First-principles data

[DFT-PBEsol] SrVSbO6 (P-1, no. 2), P-1 ordering, 67% unlike pairs: V/N = 13.9 Å³/atom
[SevenNet-0+D3(BJ) (machine-learned potential)] TaI3Br (C2/m, no. 12): V/N = 33.3 Å³/atom
[DFT-PBEsol] Cd2ZnS2Se (Cmc21, no. 36): average electron effective mass = 0.11 m_0
[PBEsol+DMFT] HfNbS3Te (P3m1, no. 156): largest local d moment surviving at long times in the paramagnet = 0.271 μ_B, maximum equal-time d-shell moment = 1.692 μ_B, mass enhancement factor = 1.167
[DFT-r2SCAN] Cr3Pt5 (P4/mmm, no. 123): bulk modulus = 204 GPa
[rev-vdW-DF2] Ti2S2SeTe (Cm, no. 8), at 1 GPa: calculated energy gap = 0.00 eV
[DFT (LDA)] Hf2PdSi2 (C2/m) (remark: doubtful: it includes the strain energy of another functional's geometry): enthalpy of formation = -0.93 eV per atom
[rev-vdW-DF2] ZrS2 (P-6m2, no. 187): median photon energy of the optical transitions = 3.647 eV
[r2SCAN+rVV10] FeGe2F6 (P-1, no. 2), -3% (001) biaxial strain, out-of-plane dimension fixed: calculated energy gap = 1.04 eV
[DFT-PBEsol] V2PdAu (P4/mmm, no. 123) (remark: without LO-TO splitting): highest phonon wavenumber at q = 0 (without LO–TO splitting) = 233 1/cm
[DFT (LDA)] Yb2AgAuIn4 (Amm2, no. 38), +3% [010] uniaxial strain: DOS near E_F (about ±0.2 eV) = 0.347 states/eV per atom
[SOGGA11] CdHgSi2P4 (I-4, no. 82): average electron effective mass = 0.35 m_0
[MACE-MPA-0 (machine-learned potential)] TaInF3 (Pm-3m, no. 221): bulk modulus = 107 GPa
[vdW-DF-cx] NbZrSe2Te2 (Cm, no. 8): calculated energy gap = 0.00 eV
[r2SCAN0] BiSb3S3Te3 (Pm, no. 6): calculated direct band gap = 1.214 eV
[DFT-HSE06] In6AlP3As4 (R3m, no. 160): calculated energy gap = 0.00 eV
[DFT-HSE06] Nb2TaC2 (C2/c): enthalpy of formation = -0.72 eV per atom
[PET-OMat-S (machine-learned potential)] MnB (Cmcm), +3% biaxial strain in the (001) plane: V/N = 8.6 Å³/atom; vs experimental value: unstrained MnB (Pnma): volume 8.58 Å³/atom (diffraction)
[HSE06+D3(BJ)] C10H8Br2Fe (P21): lowest ω_opt(Γ) (< 0 if imaginary) = 25.34 1/cm
[DFT-r2SCAN] LiAuAl2Se4 (I-42m, no. 121): average electron effective mass = 0.22 m_0
[DFT-r2SCAN] Co2Pd2Cu3 (Imm2, no. 44), -1% [100] uniaxial strain: V/N = 12.5 Å³/atom
[evGW@r2SCAN] C6H10O3 (P32): calculated energy gap = 9.19 eV
[AM05] V2AlC MAX phase (P63/mmc), +2.25% biaxial strain in the (10-10) plane: DOS near E_F (about ±0.2 eV) = 0.583 states/eV per atom
[DFT-r2SCAN] NbMoW5 (Cm, no. 8), under biaxial strain of +3% in the (001) plane: longest center-to-vertex distance in the Nb coordination polyhedron = 2.836 Å, out-of-plane strain normal to (001) = -2.318 %